DFT (PBEsol) run on antifluorite Li2S finished: harmonic mean of the directional hole effective masses = 0.698 mₑ, Voigt–Reuss–Hill shear modulus = 33.62 GPa, aggregate Young's modulus Y (VRH) = 79.65 GPa, elastic tensor component C11 = 85.82 GPa, elastic tensor component C12 = 20.19 GPa
DFT (PBEsol) run on rock-salt SnAs (Fm-3m), -1% uniaxial strain along [001] finished: volume = 23.1 A^3/atom
DFT (PBEsol) run on Zn4Se3S (P-43m) finished: volume = 21.6 A^3/atom
PET-OMat-S (machine-learned potential) run on ordered CdS0.5Se0.5 (P3m1) finished: heat of formation = -0.63 eV atom⁻¹
DFT (PBE) run on wurtzite AlN (P63mc), +2.4% uniaxial strain along [1-100] finished: calculated direct gap Eg,dir = 3.819 eV; vs experiment: unstrained AlN (hexagonal, P63mc): band gap = 6.0 eV
GLLB-SC run on AgBiS2 (R-3m) finished: harmonic mean of the directional hole effective masses = 0.293 mₑ
PET-OMAD-S (machine-learned potential) run on zinc-blende BP (F-43m), +1% uniaxial strain along [111] finished: lattice thermal conductivity at room temperature, averaged over x, y and z = 439.3 W/m·K, κL (⊥ c, 300 K) = 439.3 W/m·K, c-axis κ_lat at room temperature = 439.4 W/m·K, isotropic average of the lattice thermal conductivity tensor at room temperature in the absence of isotopic disorder = 486.3 W/m·K; vs experiment: unstrained BP (F-43m): thermal conductivity = 490 W/(m K)
DFT (PBEsol) run on TaNbCN (Pmm2) finished: lowest ω_opt(Γ) (< 0 if imaginary) = 169.1 1/cm, electron-phonon coupling parameter = 0.438, mean free path of electrons at room temperature = 5.144 nm
BKS (force field) run on stishovite (SiO2) (P42/mnm), at 4 GPa finished: volume = 7.6 A^3/atom; vs experiment: SiO2 (P42/mnm) at ambient pressure: volume = 7.77 Å³/atom (diffraction)
PBE+D3(BJ) run on GeC (R-3m), under biaxial strain of -2.4% in the (0001) plane finished: volume = 12.0 A^3/atom
rigid-ion Morse (force field) run on Ruddlesden-Popper Sr2TiO4 finished: volume = 13.8 A^3/atom; vs experiment: volume = 13.58 Å³/atom (diffraction)
DFT-LDA run on rock-salt RbF (Fm-3m) finished: calculated band gap = 5.69 eV; vs experiment: band gap = 10.4 eV